Simulation summary

Formula; Space group; Case; experiment; Theory; Remark; Result
LiGaS2; No. 122; -; LiGaS2 (Pna21): volume = 19.90 Å³/atom (diffraction); DFT-r2SCAN; doubtful: two programs disagree under PBEsol; volume 20.0 Å³ per atom
YAg2In4; No. 123; on the lattice of ScAg2In4; -; r2SCAN+rVV10; -; density of states within about 0.2 eV of the Fermi level 0.356 states/eV per atom
TaAlCu4; No. 216; -; -; r2SCAN+rVV10; -; volume 12.9 Å³ per atom
zinc-blende BP; F-43m; -; band gap = 2.0 eV (adamantine, 300 K); DFT-HSE06; -; calculated band gap 2.01 eV